Hf1 O8 Ti1 Zr2 (space group P1, No. 1) was studied in PBEsol0, where its theoretical band gap equals 5.6 eV.

Within HSE06 hybrid DFT, the (001) surface of α-cristobalite-like CO2 (space group P41212) (9.9 Å film) is found to have a theoretical band gap of 7.7 eV.

Al1 Ni1 (10-10) (space group R-3m, No. 166) (6.2 Å thick film) was studied in DFT (PBE), where its theoretical band gap equals 0.0 eV. In experiments on bulk Al1 Ni1 (CsCl structure, Pm-3m), the band gap is 0 eV (metallic, no gap).

ordered Sn₀.₅Si₀.₅O₂ (space group P2₁, No. 4) was studied in HSE06@PBE, where its theoretical band gap equals 4.8 eV.

Within DFT-LDA, Sr6MgCdIr2O12 (space group R32) is found to have a theoretical band gap of 0.0 eV.

A 2D slab of In1 Te1 (space group R3m, No. 160) (number of layers: 2) was studied in RPBE+D3, where its theoretical band gap equals 1.0 eV. Experiment gives In1 Te1 (P63/mmc) a band gap of 1.8 eV (film, 2 layers, scanning tunnelling spectroscopy).

Within PBE+D3(BJ), a sheet of YZrCl2 (space group R3m) (2 layers) is found to have a theoretical band gap of 0.0 eV.

Within HSE06@PBE, ordered CdI₁.₅Cl₀.₅ (space group R-3m, No. 166) is found to have a theoretical band gap of 2.8 eV.

Ge1 Hf1 O4 (space group Cmmm, No. 65) was studied in DFT-LDA, where its theoretical band gap equals 1.3 eV.

Within HSE06+D3(BJ), a 2D slab of Sb2 Te3 (space group R-3m, No. 166) (number of layers: 3) is found to have a theoretical band gap of 0.4 eV. In the lab, bulk Sb2 Te3 (R-3m) shows a band gap of 0.28 eV.

The (001) surface of alpha-cristobalite SiO2 (space group P41212) (8.9 Å film) was studied in PBE0@PBE, where its theoretical band gap equals 6.4 eV. Measurements on bulk SiO2 (amorphous, fused silica) find a band gap of 9.0 eV (298 K).

Within rev-vdW-DF2, B20 RuGe (remark: doubtful: the gap is so narrow that the bands may be crossed or inverted) is found to have a theoretical band gap of 0.1 eV. Measurements on it find a band gap of 0.15 eV (B20 cubic, ceramic, electrical resistivity).

Within DFT-LDA, As1 Ga1 In2 P2 (11-20) (space group P3m1, No. 156) (4.1 Å thick film) is found to have a theoretical band gap of 1.7 eV.

monoclinic GaTe (space group C2/m, No. 12) was studied in DFT-LDA, where its theoretical band gap equals 0.7 eV. When it is measured, the band gap is 1.8 eV (layered, 0 K).

ordered GeS₀.₂Te₀.₈ (010) (space group Cm, No. 8) (8.2 Å thick film) was studied in HSE06@PBE, where its theoretical band gap equals 1.0 eV.

Within r2SCAN+rVV10, C1 Hf2 N2 Zr1 (10-10) (space group P-3m1, No. 164) (8.4 Å thick film) is found to have a theoretical band gap of 0.0 eV.

Within DFT (PBEsol), the (11-20) surface of BiSb (space group R3m) (6.7 Å film) is found to have a theoretical band gap of 0.2 eV.

The (110) surface of WSnS2Te2 (space group Imm2) (16.1 Å film) was studied in DFT (PBEsol), where its theoretical band gap equals 0.0 eV.

A sheet of TaSe2 (space group P63/mmc) (2 layers) was studied in DFT (PBE), where its theoretical band gap equals 0.0 eV. Experiment gives bulk TaSe2 (2H, P63/mmc) a band gap of 0 eV (a metal, no gap).

A slab cut parallel to the (100) plane of Al2 O3 (ca. 12 Å thick, outermost aluminum exchanged for gallium) was studied in DFT (PBEsol), where its theoretical band gap equals 3.5 eV.

ordered Ga₀.₅Al₀.₅N (11-20) (space group R3m, No. 160) (9.4 Å thick film) was studied in HSE06 hybrid DFT, where its theoretical band gap equals 3.3 eV.

Within PBE+D3(BJ), In1 N1 (110) (space group F-43m, No. 216) (5.3 Å thick film) is found to have a theoretical band gap of 0.7 eV. In the lab, bulk In1 N1 (zincblende, F-43m) shows a band gap of 0.61 eV (direct).

Within PBE+D3(BJ), Ga1 P1 (110) (17.3 Å thick film) is found to have a theoretical band gap of 1.1 eV. Experiment gives bulk Ga1 P1 (F-43m) a band gap of 2.26 eV (300 K).

A 2D slab of Al1 N1 was studied in HSE06@PBE, where its theoretical band gap equals 4.1 eV.